r2SCAN+rVV10 run on Bi2GaSbTe6 (space group Cm, #8) finished: hole effective mass (harmonic mean over directions) = 0.204 mₑ, ΔE relative to the Pm ordered structure (30% unlike pairs) = -5.586 meV per atom
SOGGA11 run on δ-GaSe (space group P63mc), -1.2% uniaxial strain along [1-100] finished: theoretical bandgap energy = 1.31 eV [experimental value: GaSe (P63mc): band gap 2.3 eV (film, 3 layers, 77 K, scanning tunnelling spectroscopy)]
DFT (r2SCAN) run on SrPbZrVO6 (space group F-43m, #216) finished: net spin moment = 0.10 μB/atom
HSE06+D3 run on C2H4P4 (space group Cc, #9), pressure: 3 GPa finished: volume = 13.4 Å3/atom
SevenNet-0 (machine-learned potential) run on BaCu3Si (space group P4/nmm, #129) finished: lowest optical-branch frequency at the BZ center (negative for an imaginary mode) = 41.36 cm⁻¹
DFT (LDA) run on hcp ruthenium, biaxially strained by +0.8% in the (0001) plane finished: electronic density of states near the Fermi level (within about 0.2 eV) = 0.760 states/eV per atom, average electron speed at the Fermi level = 7.121 10⁵ m/s, elastic strain energy = 3.784 meV per atom, average in-plane stress (tensile positive) = 5.707 GPa
rSCAN run on SnZrO3 (space group P4mm, #99), ε_[110] = +1%, uniaxial finished: hole effective mass (harmonic mean over directions) = 0.551 mₑ
hybrid DFT (HSE06) run on Cd2Hg2ZnSe3S2 (space group Cm, #8), biaxially strained by -1% in the (100) plane finished: cell parameter a = 14.03 angstrom, b lattice parameter = 4.154 angstrom, c = 10.25 angstrom, D_calc = 6.284 g/cm^3, avg. NN distance rNN = 2.515 angstrom, smallest first-neighbour distance of mercury = 2.557 angstrom
DFT (r2SCAN) run on BaAgAlF6 (space group P312, #149), pressure: 1.5 GPa finished: theoretical bandgap energy = 3.49 eV
DFT-PBEsol run on Ti3Ta2NbGe4 (space group Amm2, #38), biaxially strained by -2% in the (001) plane finished: volume = 15.5 Å3/atom
hybrid DFT (HSE06) run on Mg4IrPtAl2 (space group P-6m2, #187), biaxially strained by +2% in the (0001) plane finished: electronic density of states near the Fermi level (within about 0.2 eV) = 0.366 states/eV per atom, average in-plane stress (tensile positive) = 4.538 GPa
HLE17 run on Cd5HgS3Te3 (space group Cm) finished: theoretical bandgap energy = 1.00 eV
SevenNet-0 (machine-learned potential) run on CaCuOSe (space group P4/nmm, #129) finished: formation energy from the elements = -1.16 eV per atom
DFT-PBEsol run on Ti4InO3 (space group P6_3/mmc, #194), fixed Ti4InN3 cell finished: electronic density of states near the Fermi level (within about 0.4 eV) = 0.609 states/eV per atom, shear modulus (VRH average) = 82.37 GPa, aggregate Young's modulus Y (VRH) = 216.2 GPa, single-crystal elastic constant C11 = 268.5 GPa, single-crystal elastic constant C12 = 132.5 GPa, single-crystal elastic constant C13 = 163.4 GPa
DFT (r2SCAN) run on Be2Zn5S7 (space group R3m, #160) finished: θD from the mean sound velocity = 414.2 K
DFT-PBEsol run on Lu5TiZn6 (space group Immm, #71) finished: theoretical bandgap energy = 0.00 eV